First-principles data

r2SCAN run on Ta2WRu in F-43m finished: bulk modulus = 263 GPa
PBEsol run on LiNbCu4 in F-43m finished: bulk modulus = 141 GPa
PET-OMat-S (machine-learned potential) run on Mg2Cd2Zn2TeSe5 in Pm finished: bulk modulus = 44 GPa
PBEsol run on CsRb2K3TeS2Se3 in P1 finished: bulk modulus = 16 GPa
HSE06 run on Pd2PtIn3 in P-3m1 finished: bulk modulus = 137 GPa
PBEsol run on ordered Al0.5In0.5WO4 in P-3m1 finished: bulk modulus = 44 GPa
PBEsol run on ordered Sr0.25Ca0.75S in P4/mmm finished: bulk modulus = 59 GPa
PBEsol run on Sc4As3S in Cmmm finished: bulk modulus = 96 GPa
PBEsol run on ordered Ga1.5Al0.5PN in Pm finished: bulk modulus = 122 GPa
PBEsol run on Sr2Pd2SbAs in C2/m finished: bulk modulus = 65 GPa
PET-MAD-S 1.6 (machine-learned potential) run on InAsSSe3 in P1 finished: bulk modulus = 18 GPa
SevenNet-0 (machine-learned potential) run on SrCuIn2Sn in I4mm finished: bulk modulus = 42 GPa
PBEsol run on PtAg2Cu3 in P-6m2 finished: bulk modulus = 162 GPa
HSE06 run on TaCu5 in P4/mmm finished: bulk modulus = 140 GPa
PBEsol run on HgZnSe2 in P63mc finished: bulk modulus = 56 GPa
PBEsol run on ZrTi2B6 in R-3m finished: bulk modulus = 257 GPa
PBEsol run on AgLa3Y2 in P4/mmm finished: bulk modulus = 39 GPa
PBEsol run on HfZr2GeO8 in P2/m finished: bulk modulus = 218 GPa
PBEsol run on CaZn3Ga in I4mm finished: bulk modulus = 65 GPa
PET-OMat-S (machine-learned potential) run on Ta2MnFeRu4 in I4/mmm finished: bulk modulus = 240 GPa
SevenNet-l3i5 (machine-learned potential) run on BaCaOS in P63mc finished: bulk modulus = 46 GPa
r2SCAN run on Ti3N4 in C2/m finished: bulk modulus = 224 GPa; vs experiment: Ti3N4 (I-43d): bulk modulus 290 GPa (X-ray P-V equation of state in a diamond anvil cell)
MACE-MPA-0 (machine-learned potential) run on La3Y3Zn3Al2Ga in Imm2 finished: bulk modulus = 53 GPa
PBEsol run on Cd6TeSe5 in Cm finished: bulk modulus = 50 GPa